Calculated properties

At the DFT (r2SCAN) level, MoY₂N₃ (space group Pmc2₁) shows an energy of formation of -1.5 eV per atom. At the r2SCAN+U level, LiNi₃P₂O₈ (space group P1̄) shows an energy of formation of -1.9 eV per atom. According to DFT (r2SCAN), Mg2SbN3 (space group Cmme) (no spin) has a volume of 13 Å³ per atom. According to DFT (r2SCAN), Ga₅Fe₁₂V₆Ge(021) (space group Cmmm) has a surface energy of 2.3 J/m². At the DFT (r2SCAN) level, CuIrHf₂ (space group Fm3̄m) shows a bulk modulus of 180 GPa. According to r2SCAN+rVV10, Bi₄B₁₈SeS₁₇ (space group P3̄m1) has a net moment of 0.0 μB per atom. At the DFT (r2SCAN) level, CaGeP (space group P2₁/m) shows a density of 3.16 g/cm³ and a cohesive energy of 3.89 eV/atom. According to r2SCAN+rVV10, WMg₂Se₄ (space group Pmc2₁) has a volume of 22 Å³ per atom. At the DFT (r2SCAN) level, GeN (space group C2/m) shows a density of 5.25 g/cm³, an energy above competing phases of 66 meV/atom, a cohesive energy of 4.41 eV/atom and a states at Fermi level of 0.04 per eV per atom. According to DFT (r2SCAN), NiCuF₇ (space group C2/c) has a shear modulus of 31 GPa and a Young's modulus of 74 GPa. At the r2SCAN+rVV10 level, BiIn₄Sb₃ (space group P2/m) shows a shear modulus of 17 GPa and a Young's modulus of 41 GPa. According to r2SCAN+rVV10, Cu₄NiP₂ (space group Ibam) has a volume of 12 Å³ per atom. According to an optimally tuned hybrid with spin-orbit coupling, zinc-blende GaAs has a calculated band gap of 1.2 eV. As measured, it has a band gap of 1.4 eV (cubic, 298 K). At the r2SCAN+rVV10 level, nitronium nitrate (N₂O₅) (space group P6₃/mmc) (no spin) shows a volume of 11 Å³ per atom. Experimentally, N2O5 (P63/mmc) has a volume of 11.89 Å³/atom (diffraction). At the AFQMC on cohesion (with the RPA's size correction) level, GaZn₂MgN₃ (space group R3m) shows a cohesive energy by AFQMC of 3.54 eV per atom. According to DFT (r2SCAN), ordered In₀.₅Ga₂.₅N₂ (space group Cmc2₁) has an energy of formation of -0.4 eV per atom. At the DFT (r2SCAN) level, YSi₅ (space group I4/mmm) shows a net moment of 0.0 μB per atom. At the r2SCAN+U level, CuSrO₂ (space group P6/mmm) shows a density of 4.74 g/cm³. Experimentally, CuSrO2 (Cmcm) has a density of 5.32 g/cm³ (single crystal, X-ray density). At the DFT (r2SCAN) level, NbLa₂O₅ (space group Cm) shows a density of 5.91 g/cm³, an energy above competing phases of 85 meV/atom and a cohesive energy of 6.95 eV/atom. At the r2SCAN+rVV10 level, NbCrYO₇ (space group P2₁/c) shows a density of 4.03 g/cm³, an energy above competing phases of 43 meV/atom and a cohesive energy of 6.25 eV/atom. According to DFT (r2SCAN), Fe3Ir4B (space group P63/mmc) has a density of 15.48 g/cm³, a cohesive energy of 6.23 eV/atom and a states at Fermi level of 0.648 per eV per atom. According to DFT (r2SCAN), pyrochlore Hf₂Y₂O₇ (space group Fd3̄m) has a volume of 13 Å³ per atom. According to DFT (r2SCAN), SrYO2 (space group C2/m) (remark: the magnetic order is undecided) has a largest atomic moment of 0.08 μB, a magnetisation of 0.01 T and a size of the spin polarisation at Fermi level of 24 %. According to DFT (r2SCAN), CuSi₂N₃ (space group Cmc2₁) has a density of 4.25 g/cm³ and a cohesive energy of 5.47 eV/atom.